DFT results

Al₉Co₃Y₂ (space group No. 63); DFT-r2SCAN; magnetic moment: 0.00 μ_B/atom
PtCo₂Rb₂Te₆ (space group No. 162); DFT-r2SCAN; magnetic moment: 0.00 μ_B/atom
MgGeN₂ (magnesium germanium nitride) (space group No. 122); DFT-r2SCAN; computed minimum direct band gap: 3.19 eV [measured: MgGeN2 (Pna21): band gap 4.28 eV (film, optical transmittance)]
Sn₂TlBr₅ (space group No. 140), (001) slab; DFT-r2SCAN; surface energy per unit area: 0.11 J m-2
Ti₂MgBi₂PbO₉ (space group No. 158); HSEsol; computed minimum direct band gap: 3.99 eV; computed SOC-corrected band gap: 3.60 eV; density ρ: 8.09 g/cm^3
Ta₂ThCaO₈ (space group No. 5); DFT-r2SCAN; bulk modulus B0: 142 GPa
LiMg6Ga3 (space group P63mc); DFT-PBEsol; magnetic moment: 0.00 μ_B/atom
ZnMg₂O₃ (space group No. 71), (130) slab; DFT-r2SCAN; surface energy per unit area: 1.00 J m-2
TlGaTe₂ (thallium gallium ditelluride) (space group No. 140), temperature: 600, bands: hse06, carriers: electrons, doping: 19; AMSET without the carriers' screening of phonons (r2SCAN's bands fitted to HSE06's, with spin-orbit coupling); electron mobility at 600 K (AMSET): 12 cm² V⁻¹ s⁻¹; μe (AMSET, 600 K, second-best axis): 12 cm² V⁻¹ s⁻¹; relative contribution of polar optical phonons to electron scattering in the pure crystal at 600 K: 97 %; intrinsic electron–polar-phonon scattering rate at 600 K: 253.6 per ps; μn from AMSET at 600 K and 10¹⁹ electrons/cm³: 12 cm² V⁻¹ s⁻¹; AMSET n-type conductivity at 600 K for n = 10¹⁹ cm⁻³: 19 S/cm
NiMgO₂ (space group No. 123); HSE06, on the structure from r2SCAN+U, of the electrons alone, at long wavelengths; refraction index: 2.020; Δn: 0.006
Heusler Co2MnSi (space group Fm-3m); DFT-r2SCAN; modulus of elasticity in shear: 129 GPa; Young's modulus E: 328 GPa
double perovskite strontium magnesium tungstate (space group No. 87), element: Mg; harmonic phonons in HSE06 (as a correction to r2SCAN's); HSE06 frequency of the softest zone-centre optic mode (negative when imaginary): -11 1/cm; highest zone-centre mode wavenumber from HSE06 neglecting LO/TO splitting: 870 1/cm; phonon ω_min over cell-doubling q (HSE06, < 0 if imaginary): 21 1/cm; upper limit of the phonon spectrum calculated with HSE06: 870 1/cm [measured: highest zone-centre phonon 857 cm⁻¹ (powder, Raman)]
CdHgTi₃ (space group No. 107); DFT-PBEsol; magnetic moment: 0.00 μ_B/atom
Pd₂S₃ (space group No. 59); r2SCAN+rVV10; magnetic moment: 0.00 μ_B/atom
PdTe2 (space group R-3m); optB86b-vdW; magnetic moment: 0.00 μ_B/atom
Bi₂Ba₂KO₇ (space group No. 139); DFT-r2SCAN; magnetic moment: 0.00 μ_B/atom
MgCo₂O₄ (magnesium cobaltite) (space group No. 91); DFT-r2SCAN; phonon mean free path at which the normalized cumulative κL reaches 0.5 (BTE with r2SCAN, T = 300 K): 151.8 nm; r2SCAN BTE 4ph share of heat-carrying phonon scattering at T = 300 K: 3.5 %; r2SCAN-calculated κph/CLTE at T = 300 K: 5.20 MW/m
Ga₂AuIr₈Ta₉Ge₇ (space group No. 44), (301) slab; DFT-r2SCAN (remark: may be polar); surface energy per unit area: 2.18 J m-2
Sn₄O₃S (space group No. 146); r2SCAN+rVV10; volume: 20.4 Å³/atom
Ge₃Te₂Se (space group No. 164); r2SCAN+rVV10; modulus of elasticity in shear: 49 GPa; Young's modulus E: 115 GPa
Mg2NTe (space group P63/mmc); DFT-r2SCAN; magnetic moment: 0.00 μ_B/atom
V2SiO5 (space group Fddd), temperature: 600; DFT-r2SCAN; r2SCAN BTE 4ph share of heat-carrying phonon scattering at T = 600 K: 12.4 %; phonon mean free path at which the normalized cumulative κL reaches 0.5 (BTE with r2SCAN, T = 600 K): 6.0 nm
SnCs₂Te₃ (space group No. 12); DFT-HSE06; computed minimum direct band gap: 1.83 eV; computed SOC-corrected band gap: 1.61 eV; density ρ: 4.19 g/cm^3; ΔE vs. competing phases: -10 meV atom⁻¹
AgCuAsP₃ (space group No. 4); DFT-HSE06; computed VBM–CBM gap: 1.29 eV